{"compound": "stannite Cu2HgSnS4", "method": "DFT (PBEsol)", "melting point [K]": 833.8, "measured": "melting point 1122 K (polycrystal, DTA)"}
{"compound": "PbFCl-type BaFI", "method": "DFT (r2SCAN)", "melting point [K]": 1001}
{"compound": "rock-salt BaS", "method": "DFT (PBEsol)", "melting point [K]": 2174, "measured": "melting point 2205 °C"}
{"compound": "rock-salt KCl", "method": "DFT (r2SCAN)", "melting point [K]": 963.9, "measured": "melting point 776 °C, or 1049 K (sylvite)"}
{"compound": "B2 CsBr", "system": "external pressure of 1 GPa", "method": "DFT (r2SCAN)", "melting point [K]": 1187, "measured": "CsBr (simple cubic, Pm-3m) at ambient pressure: melting point 909 K"}
{"compound": "rock-salt LiCl", "method": "DFT (r2SCAN)", "melting point [K]": 812.2, "measured": "melting point 614 °C (cubic)"}
{"compound": "tetragonal AgAlTe2 (silver aluminum telluride)", "space_group": "I-42d", "method": "DFT (r2SCAN)", "melting point [K]": 992.7, "measured": "melting point 1002 K"}
{"compound": "rhombohedral TlBiS2 (thallium bismuth sulfide)", "space_group": "R-3m", "system": "external pressure of 1.5 GPa", "method": "DFT (r2SCAN)", "melting point [K]": 1165, "measured": "TlBiS2 (R-3m) at ambient pressure: melting point 1013 K"}
{"compound": "rock-salt SnTe", "space_group": "Fm-3m", "system": "external pressure of 3 GPa", "method": "DFT (PBEsol)", "melting point [K]": 976.7, "measured": "SnTe (rock salt, Fm-3m) at ambient pressure: melting point 807 °C"}
{"compound": "rock-salt CsCl", "space_group": "Fm-3m", "method": "DFT (r2SCAN)", "melting point [K]": 787.8, "measured": "melting point 646 °C (β, NaCl type)"}
{"compound": "rutile-type CaBr2", "method": "DFT (r2SCAN)", "melting point [K]": 909.9, "measured": "melting point 1015 K (CRC Handbook value)"}
{"compound": "C15 ZrZn2", "space_group": "Fd-3m", "method": "DFT (PBEsol)", "melting point [K]": 1392, "Poisson's ratio (Hill average)": 0.287, "longitudinal speed of sound in a polycrystal [km/s]": 5.058, "transverse speed of sound in a polycrystal [km/s]": 2.766, "elastic Debye temperature [K]": 363.6, "measured": "melting point 1454 K (fcc), Debye temperature 327 K (cubic Laves, MgCu2 type, calorimetric, low-temperature heat capacity)"}
{"compound": "matlockite (PbFCl)", "space_group": "P4/nmm", "method": "DFT (PBEsol)", "melting point [K]": 694.9, "measured": "melting point 874 K"}
{"compound": "AlSb", "space_group": "F-43m", "method": "DFT (r2SCAN)", "melting point [K]": 1395, "measured": "melting point 1070 °C (congruent)"}
{"compound": "hexagonal intermetallic Cu3Sn", "space_group": "P63/mmc", "method": "DFT (PBEsol)", "melting point [K]": 889.6, "measured": "Cu3Sn (Cmcm): melting point 700 °C (approximate, after solid-state transition at 676 C)"}
{"compound": "alpha-Sn", "space_group": "Fd-3m", "method": "DFT (r2SCAN)", "melting point [K]": 771.6, "measured": "Sn (phase not stated): melting point 232 °C, or 505 K (99.8% purity)"}
{"compound": "rock-salt RbCl", "space_group": "Fm-3m", "system": "external pressure of 1 GPa", "method": "DFT (r2SCAN)", "melting point [K]": 1068, "measured": "RbCl (Fm-3m) at ambient pressure: melting point 715 °C, or 988 K"}
{"compound": "cubic Li2O (lithium oxide)", "space_group": "Fm-3m", "system": "external pressure of 8 GPa", "method": "DFT (r2SCAN)", "melting point [K]": 1851, "measured": "Li2O (Fm-3m) at ambient pressure: melting point 1432 °C"}
{"compound": "rock-salt SrSe", "space_group": "Fm-3m", "system": "external pressure of 2 GPa", "method": "DFT (r2SCAN)", "melting point [K]": 2896, "measured": "SrSe (Fm-3m) at ambient pressure: melting point 1873 K (phase diagram)"}
{"compound": "rock-salt PbSe", "space_group": "Fm-3m", "system": "external pressure of 2 GPa", "method": "DFT (r2SCAN)", "melting point [K]": 1532, "measured": "PbSe (Fm-3m) at ambient pressure: melting point 1350 K"}
{"compound": "B1 PbS", "system": "external pressure of 3 GPa", "method": "DFT (r2SCAN)", "melting point [K]": 1615, "measured": "PbS (Fm-3m) at ambient pressure: melting point 1110 °C"}
{"compound": "orthorhombic InBr (indium bromide)", "space_group": "Cmcm", "method": "DFT (r2SCAN)", "melting point [K]": 441.5, "measured": "melting point 558 K"}
{"compound": "cubic ZnTe (zinc telluride)", "space_group": "F-43m", "method": "DFT (r2SCAN)", "melting point [K]": 1462, "measured": "melting point 1295 °C (maximum melting point)"}
{"compound": "chalcopyrite ZnSnAs2", "space_group": "I-42d", "method": "DFT (PBEsol)", "melting point [K]": 758.1, "measured": "melting point 775 °C, or 1048 K"}
{"compound": "rock-salt BaTe", "method": "DFT (PBEsol)", "melting point [K]": 1965, "measured": "melting point 1510 °C"}
{"compound": "cubic intermetallic Mg2Pb", "space_group": "Fm-3m", "method": "DFT (r2SCAN)", "melting point [K]": 884.1, "measured": "melting point 550 °C (cubic)"}
{"compound": "cubic perovskite CsCaBr3", "space_group": "Pm-3m", "method": "DFT (r2SCAN)", "melting point [K]": 978.2, "measured": "melting point 1096 K (differential thermal analysis)"}
{"compound": "tetragonal MgF2", "method": "DFT (r2SCAN)", "melting point [K]": 1549, "measured": "melting point 1266 °C"}
{"compound": "rock-salt PbTe", "method": "DFT (PBEsol)", "melting point [K]": 1141, "measured": "melting point 917 °C, or 1190 K (maximum melting point)"}
{"compound": "B20 RuGe", "space_group": "P213", "method": "DFT (r2SCAN)", "melting point [K]": 1580, "measured": "melting point 1783 K (differential thermal analysis)"}
{"compound": "chalcopyrite CuGaSe2", "space_group": "I-42d", "method": "DFT (PBEsol)", "melting point [K]": 1093, "measured": "melting point 1070 °C (chalcopyrite)"}
{"compound": "CsCl-type KBr", "method": "DFT (r2SCAN)", "melting point [K]": 570.1, "measured": "KBr (NaCl type, Fm-3m): melting point 740 °C"}